Calculated properties

crystal; space group; system; functional; remark; volume [Å³/atom]; expt.
SrAg5; P6/mmm; biaxially strained by -1.5% in the (11-20) plane; DFT-r2SCAN; -; 21; unstrained SrAg5 (P6/mmm): volume 21.29 Å³/atom (diffraction)
TaHfC2; R3m; -; DFT-r2SCAN; -; 12; -
Sc2RhPd; Fm-3m; -; DFT (LDA); -; 16; -
Cu2Ge3O8; C2/m; -; DFT-PBEsol; not the ground state; 10; -
Sn2Ge2SSe3; R3m; -; DFT-HSE06; -; 25; -
MgHg4S3Te2; R3m; -; DFT-HSE06; -; 29; -
rock-salt SbAl; Fm-3m; -; DFT-PBEsol; -; 23; SbAl (F-43m): volume 28.86 Å³/atom (diffraction)
Hf3ZrMo2N6; P-6m2; -; DFT-PBEsol; -; 11; -
MnP-type NiGe; -; -3% uniaxial deformation along [010]; DFT-PBEsol; -; 13; unstrained NiGe (Pnma): volume 13.40 Å³/atom (diffraction)
Mo2PtNi; P4/mmm; -; rMS-RPBEl; -; 14; -
zinc-blende GaN; F-43m; +3% uniaxial strain along [111]; PET-OMat-S (machine-learned potential); -; 12; unstrained GaN (P63mc): volume 11.52 Å³/atom (diffraction)
Nb4CN2; I-4m2; -; rev-vdW-DF2; -; 12; -
K2ThSnSe2S2; P2/m; -; rev-vdW-DF2; -; 29; -
YLiGa; P63/mmc; at 4 GPa; WC; -; 19; -
In5AlN4As2; P3m1; -; PET-OMat-S (machine-learned potential); -; 19; -
BeGaAlSe4; I-4; +1.6% biaxial strain in the (001) plane; DFT-PBEsol; -; 22; -
spinel Ni2GeO4; -; biaxially strained by -2% in the (001) plane; DFT-r2SCAN; -; 10; -
CuMgAs; P63mc; -; DFT (LDA); -; 19; CuMgAs (P4/nmm): volume 16.31 Å³/atom (diffraction)
V6Mo3ZnRu2; Immm; -; DFT-PBEsol; -; 14; -
Ba2CuZnGe2; P-6m2; -; PET-OMAD-S (machine-learned potential); -; 26; -
Sn2Ge5C; Cmm2; biaxially strained by +0.8% in the (100) plane; PET-OMat-S (machine-learned potential); -; 23; -
ordered CdS0.5Se0.5; P-4m2; biaxially strained by +3% in the (110) plane; DFT-PBEsol; -; 27; -
Te4As3PI4; P3m1; +0.8% uniaxial strain along [1-100]; r2SCAN+D3(BJ); -; 31; -
MgScV2N; P4/mmm; -; DFT-HSE06; -; 14; -
GaInAsN; P3m1; -; DFT (LDA); -; 19; -
Co4Ni; Immm; -; PET-OMat-S (machine-learned potential); -; 11; -
Sc4Ta4Sn3Ge; I4mm; -; PET-OMat-S (machine-learned potential); -; 21; -
Cu3PSSe3; Cm; -; PET-OMat-S (machine-learned potential); -; 20; -
GaSnO3; P-31m; -; DFT-PBEsol; -; 15; -
ScLaPt2Al2; P-3m1; -; vdW-DF3-opt1; -; 20; -
ordered Ga0.5Al0.5Bi; R3m; -; vdW-DF; -; 36; -
chalcopyrite CuInSe2; I-42d; +0.8% biaxial strain in the (110) plane; r2SCAN+rVV10; -; 24; unstrained CuInSe2 (I-42d): volume 24.24 Å³/atom (diffraction)